First-principles data

W2AlInO8 in Cm | HSE06 | volume: 10.8 Å³ per atom
tetragonal CuNi$_2$W in #123 | LDA | density of states within about 0.2 eV of the Fermi level: 0.506 states/eV per atom | mean Fermi velocity: 4.626 10⁵ m/s | shear modulus (Hill average): 105.0 GPa | Young's modulus (Hill average): 278.1 GPa | elastic constant C11: 418.4 GPa | elastic constant C12: 165.4 GPa
trigonal Ge$_2$MgSrZn$_2$ in #164, (11$\bar{2}$0)-oriented surface, 6.4 Å slab | r²SCAN+SOC | density of states within about 0.2 eV of the Fermi level: 0.521 states/eV per atom
orthorhombic AuCaGaIn in #36, (110)-oriented surface, 8.3 Å slab | r²SCAN (remark: doubtful) | density of states within about 0.2 eV of the Fermi level: 0.389 states/eV per atom
orthorhombic AlCuIn in #46 | MS1 | density of states within about 0.4 eV of the Fermi level: 0.341 states/eV per atom
monoclinic AuCrSe$_4$ in #10 | r²SCAN+rVV10 | largest spin moment on one atom: 2.989 μB
monoclinic Cs$_2$KMg$_2$Te$_4$Tl in #8 | PBEsol (remark: doubtful) | hole mass (harmonic mean over directions): 0.675 m_e
hexagonal AsAuSr in #194, Ge replacing As, 1 out of 8 | r²SCAN+rVV10 (remark: doubtful) | substitution energy: 0.91 eV
tetragonal NbSbSi in #129, (101)-oriented surface, 13.3 Å slab | HSE06 | density of states within about 0.2 eV of the Fermi level: 0.441 states/eV per atom
RuNiGaAl in Pmmm, Sn substituting for Al, 1 in 8 | HSE06 | density of states within about 0.4 eV of the Fermi level: 0.229 states/eV per atom
PdCu8 in I4/mmm, (100) surface, 11.5 Å film | HSE06 (remark: doubtful: it includes the strain energy of another functional's geometry) | surface energy: 1.51 J/m²
hexagonal Ag$_2$La$_3$NiSn$_3$ in #189 | HSE06 | energy of formation: -0.62 eV per atom
hexagonal CaPt$_4$Sn$_2$Y in #187, Au replacing Pt (next to 3 Ca, 4 Pt, 3 Sn and 1 Y), 1 out of 16 | r²SCAN-L (remark: doubtful: it includes the strain energy of another functional's geometry) | substitution energy: 0.47 eV
monoclinic Ge$_4$SSe$_3$ in #7, neutral Ge monovacancy (site 2 of 4), 32-atom supercell, referenced to the pure elements | PET-OMat-S (machine-learned potential) (remark: doubtful: it includes the strain energy of another functional's geometry) | defect formation energy: 1.10 eV
TaSi2 in P3112 | HISS+SOC | density of states within about 0.4 eV of the Fermi level: 0.236 states/eV per atom
orthorhombic CdHgOSe in #29, (100)-oriented surface, 16.7 Å slab | r²SCAN+rVV10 | ionization potential: 5.57 eV
TiFeSi in P-62m | PBEsol | largest spin moment on one atom: 0.871 μB
monoclinic BiInOSc$_4$ in #11 | HSE06 | density of states within about 0.4 eV of the Fermi level: 0.622 states/eV per atom
YbB2 in P6/mmm, Ga substituting for B, 1 in 36 | r²SCAN (remark: doubtful) | substitution energy: 1.09 eV
orthorhombic Ag$_2$GeS$_3$ in #36, B replacing Ge, 1 out of 6 | HSE06 | calculated widest gap near the Fermi level: 1.584 eV | calculated gap between filled and empty levels: 0.000 eV [measured: undoped Ag2GeS3 (Cmc21): band gap 2.04 eV (powder, UV-vis diffuse reflectance)]
TaTe2 in P-6m2 | rVV10 | volume: 28.0 Å³ per atom [measured: TaTe2 (C2/m): volume 26.32 Å³/atom (diffraction)]
tetragonal Ni$_5$Se$_2$Sn in #139, two-dimensional crystal, thickness 1 layer | r²SCAN+rVV10 | cleavage energy: 0.49 J/m²
ordered Ga2Se0.5S0.5Te2 in Cm | LDA (remark: doubtful: it includes the strain energy of another functional's geometry) | energy of mixing from Ga2SeTe2 and Ga2STe2 in the Imm2 structure: 0.608 meV/atom
monoclinic Ni$_2$PdSe$_2$ in #12, Al replacing Ni, 1 out of 16 | PET-OMat-S (machine-learned potential) | substitution energy: -0.72 eV